Calculated properties

| formula | space group | case | theory | remark | result | measured |
|---|---|---|---|---|---|---|
| CsCl-type TlY | - | spin-restricted | r²SCAN | - | volume 27 Å³ per atom | TlY (Pm-3m): volume 26.39 Å³/atom (diffraction) |
| BeNa2B2O5 | C2/c, monoclinic | - | DD-RSH-CAM | - | calculated excess of the least direct gap over the band gap by DD-RSH-CAM 0.05 eV | - |
| Mg2O5S | C2/m, monoclinic | - | r²SCAN+rVV10 | - | magnetic moment 0.0 μB per atom | - |
| MgCu5 | F-43m | - | r²SCAN | - | magnetic moment 0.0 μB per atom | - |
| FeSiB | Cmcm | - | r²SCAN | - | density 5.26 g/cm³; energy above competing phases 292 meV/atom; cohesive energy 5.11 eV/atom; states at Fermi level 0.33 per eV per atom | - |
| AlScCO | R-3m, rhombohedral | (01-12) facet | the study of adsorption in HSE06+D4 (starting from r²SCAN's structures) | at this coverage | adsorption energy of H by HSE06+D4 -0.31 eV | - |
| YZrRu2 | P4/mmm | (001) surface | GGA-PBEsol | - | surface energy 2.1 J/m² | - |
| Ga2Ag2Te3Se | C2, monoclinic | - | HSE | - | calculated band gap 1.3 eV | - |
| TaHfSe | P4/nmm, tetragonal | - | r²SCAN+D4 | - | shear modulus 48 GPa; Young's modulus 118 GPa | - |
| BeSiAsP | Cc, monoclinic | (010) facet, slab: large | the study of adsorption in HSE06 (starting from r²SCAN's structures) | - | adsorption energy of O by HSE06 0.18 eV; adsorption energy of S by HSE06 -0.19 eV; adsorption energy of O less that of S by HSE06 0.36 eV | - |
| AlAg2Sr2 | Fdd2, orthorhombic | - | RPBE | - | adsorption energy of N by RPBE -0.83 eV | - |
| Rh2BaGe4S6 | Pbca, orthorhombic | (011) facet | r²SCAN | may be polar | surface energy 0.9 J/m² | - |